DFT results

| compound | space group | method | remark | result | expt. |
|---|---|---|---|---|---|
| Th(TeO3)2 | P21/c | HSE06 | - | optical dielectric constant 3.88; refractive index (RI) 1.97; birefringence δ 0.077; reflectance R (hν < Eg) 0.107; electronic part of the polarisability (αel) 17.1 Å³ per formula unit | - |
| Lu2GeO5 | C2/c | r²SCAN | - | optical dielectric constant 3.53; ε0 − ε∞ 8.14; refractive index (RI) 1.88; birefringence δ 0.027; reflectance R (hν < Eg) 0.093; electronic part of the polarisability (αel) 11.8 Å³ per formula unit | - |
| BaBi2F12 | P-1 | HSE06 | - | optical dielectric constant 2.43; refractive index (RI) 1.56; birefringence δ 0.032; reflectance R (hν < Eg) 0.048; electronic part of the polarisability (αel) 16.6 Å³ per formula unit | - |
| CoSeO3·2H2O | P21/c | r2SCAN+U and HSE06 | - | optical dielectric constant 2.93; ε0 − ε∞ 3.38; refractive index (RI) 1.71; birefringence δ 0.089; reflectance R (hν < Eg) 0.069; electronic part of the polarisability (αel) 10.0 Å³ per formula unit | refractive index = 1.728 (cobaltomenite, at 589 nm, single value for biaxial crystal) |
| Bi2MoO6 | Pca21 | r²SCAN | - | optical dielectric constant 5.82; ε0 − ε∞ 34.4; refractive index (RI) 2.41; birefringence δ 0.096; reflectance R (hν < Eg) 0.171; electronic part of the polarisability (αel) 18.5 Å³ per formula unit | - |
| CuS3SnY | Ama2 | r²SCAN | - | optical dielectric constant 8.07; ε0 − ε∞ 11.8; refractive index (RI) 2.84; birefringence δ 0.099; reflectance R (hν < Eg) 0.230; electronic part of the polarisability (αel) 22.2 Å³ per formula unit | - |
| Ga5As2PS3 | Pmm2 | r²SCAN | - | optical dielectric constant 7.61; ε0 − ε∞ 3.17; refractive index (RI) 2.76; birefringence δ 0.076; reflectance R (hν < Eg) 0.219; electronic part of the polarisability (αel) 40.4 Å³ per formula unit | - |
| AgBSe2 | C2/m | HSE06 | - | optical dielectric constant 5.27; refractive index (RI) 2.29; birefringence δ 0.306; reflectance R (hν < Eg) 0.154; electronic part of the polarisability (αel) 13.5 Å³ per formula unit | - |
| CoGaLa2O6 | R-3 | r2SCAN+U | - | optical dielectric constant 5.53; ε0 − ε∞ 19.0; refractive index (RI) 2.35; birefringence δ 0.045; reflectance R (hν < Eg) 0.163; electronic part of the polarisability (αel) 16.3 Å³ per formula unit | - |
| pyrochlore O7Sm2Tc2 | - | HSE06 | - | optical dielectric constant 5.31; refractive index (RI) 2.31; birefringence δ 0.000; reflectance R (hν < Eg) 0.156; electronic part of the polarisability (αel) 19.6 Å³ per formula unit | - |
| AlO6SbV | P42nm | r2SCAN+U and HSE06 | - | optical dielectric constant 4.69; ε0 − ε∞ 16.2; refractive index (RI) 2.17; birefringence δ 0.127; reflectance R (hν < Eg) 0.136; electronic part of the polarisability (αel) 11.9 Å³ per formula unit | - |
| pyrochlore La2O7Ti2 | Fd-3m | HSE06 | - | optical dielectric constant 5.04; refractive index (RI) 2.24; birefringence δ 0.000; reflectance R (hν < Eg) 0.147; electronic part of the polarisability (αel) 19.4 Å³ per formula unit | - |
| Ba2Cu2O5 | Pna21 | HSE06 | - | optical dielectric constant 4.28; refractive index (RI) 2.07; birefringence δ 0.480; reflectance R (hν < Eg) 0.121; electronic part of the polarisability (αel) 18.9 Å³ per formula unit | - |
| AgMnO4Pd | Imma | r2SCAN+U and HSE06 | - | optical dielectric constant 7.50; ε0 − ε∞ 5.31; refractive index (RI) 2.74; birefringence δ 0.410; reflectance R (hν < Eg) 0.216; electronic part of the polarisability (αel) 13.9 Å³ per formula unit | - |
| orthorhombic ε-Ga2O3 | - | HSE06 | - | optical dielectric constant 3.71; refractive index (RI) 1.93; birefringence δ 0.028; reflectance R (hν < Eg) 0.100; electronic part of the polarisability (αel) 5.75 Å³ per formula unit | Ga2O3 (C2/m): electronic permittivity = 3.72 (square of refractive index); Ga2O3 (Pna21): refractive index = 1.94 (film, 185 nm, at 633 nm, spectroscopic ellipsometry) |
| Bi2O9SrTa2 | Cmc21 | HSE06 | - | optical dielectric constant 4.24; refractive index (RI) 2.06; birefringence δ 0.058; reflectance R (hν < Eg) 0.120; electronic part of the polarisability (αel) 28.3 Å³ per formula unit | electronic permittivity = 5.3; Bi2O9SrTa2 (Cmc21): refractive index = 2.25 (film, at 1064 nm) |
| CrIrO6Sr | P312 | HSE06 | - | optical dielectric constant 6.40; refractive index (RI) 2.53; birefringence δ 0.906; reflectance R (hν < Eg) 0.188; electronic part of the polarisability (αel) 18.5 Å³ per formula unit | - |
| B2Ca2MgO6 | C2/m | r²SCAN | - | optical dielectric constant 3.04; ε0 − ε∞ 10.1; refractive index (RI) 1.74; birefringence δ 0.085; reflectance R (hν < Eg) 0.074; electronic part of the polarisability (αel) 11.0 Å³ per formula unit | - |
| F8MnY2 | C2/m | r2SCAN+U and HSE06 | - | optical dielectric constant 2.48; ε0 − ε∞ 10.1; refractive index (RI) 1.58; birefringence δ 0.050; reflectance R (hν < Eg) 0.050; electronic part of the polarisability (αel) 10.2 Å³ per formula unit | - |
| C4Na2O8Sn | C2/c | HSE06 | - | optical dielectric constant 2.71; refractive index (RI) 1.65; birefringence δ 0.125; reflectance R (hν < Eg) 0.060; electronic part of the polarisability (αel) 16.3 Å³ per formula unit | - |
| O12Se3Y2 | R-3c | r²SCAN | has imaginary modes | optical dielectric constant 2.44; refractive index (RI) 1.56; birefringence δ 0.014; reflectance R (hν < Eg) 0.048; electronic part of the polarisability (αel) 25.5 Å³ per formula unit; highest polar longitudinal optical phonon frequency 1003 cm-1 | - |
| BeCN2 | I-42d | HSE06 | - | optical dielectric constant 3.47; refractive index (RI) 1.86; birefringence δ 0.492; reflectance R (hν < Eg) 0.091; electronic part of the polarisability (αel) 4.06 Å³ per formula unit | - |
| B6Ba7MnO18 | R-3 | HSE06 | - | optical dielectric constant 3.31; refractive index (RI) 1.82; birefringence δ 0.032; reflectance R (hν < Eg) 0.085; electronic part of the polarisability (αel) 48.4 Å³ per formula unit | - |
| CdK2O6Se2 | R-3m | r²SCAN | - | optical dielectric constant 3.01; ε0 − ε∞ 5.61; refractive index (RI) 1.74; birefringence δ 0.183; reflectance R (hν < Eg) 0.072; electronic part of the polarisability (αel) 17.0 Å³ per formula unit | - |
| Ba2MoO6Y | C2/m | HSE06 | - | optical dielectric constant 4.56; refractive index (RI) 2.13; birefringence δ 0.019; reflectance R (hν < Eg) 0.131; electronic part of the polarisability (αel) 19.3 Å³ per formula unit | - |
| CoLa2O6Zn | R-3 | r2SCAN+U and HSE06 | - | optical dielectric constant 6.09; ε0 − ε∞ 20.4; refractive index (RI) 2.47; birefringence δ 0.026; reflectance R (hν < Eg) 0.179; electronic part of the polarisability (αel) 17.4 Å³ per formula unit | - |
| Bi2GaNiO6 | R3 | r2SCAN+U and HSE06 | - | optical dielectric constant 7.23; ε0 − ε∞ 23.0; refractive index (RI) 2.69; birefringence δ 0.317; reflectance R (hν < Eg) 0.210; electronic part of the polarisability (αel) 19.7 Å³ per formula unit | - |
| BaO4W-II | - | r²SCAN | - | optical dielectric constant 3.98; ε0 − ε∞ 12.4; refractive index (RI) 1.99; birefringence δ 0.090; reflectance R (hν < Eg) 0.110; electronic part of the polarisability (αel) 10.6 Å³ per formula unit | BaO4W (I41/a): refractive index = 1.84 |
| low-temperature monoclinic BaBiO3 | P21/c | r²SCAN | - | optical dielectric constant 8.38; ε0 − ε∞ 26.0; refractive index (RI) 2.89; birefringence δ 0.105; reflectance R (hν < Eg) 0.237; electronic part of the polarisability (αel) 14.1 Å³ per formula unit | BaBiO3 (C2/m): electronic permittivity = 7 (fit of reflectivity spectra) |
| Sm(SO4)(OH) | P21/c | HSE06 | - | optical dielectric constant 2.95; refractive index (RI) 1.72; birefringence δ 0.016; reflectance R (hν < Eg) 0.070; electronic part of the polarisability (αel) 8.38 Å³ per formula unit | - |
| Nb2O12SSi2 | Cc | HSE06 | - | optical dielectric constant 3.01; refractive index (RI) 1.73; birefringence δ 0.037; reflectance R (hν < Eg) 0.072; electronic part of the polarisability (αel) 24.0 Å³ per formula unit | - |
| Ge2O7Sr2Zn | P-421m | HSE06 | - | optical dielectric constant 2.91; refractive index (RI) 1.71; birefringence δ 0.005; reflectance R (hν < Eg) 0.068; electronic part of the polarisability (αel) 16.5 Å³ per formula unit | - |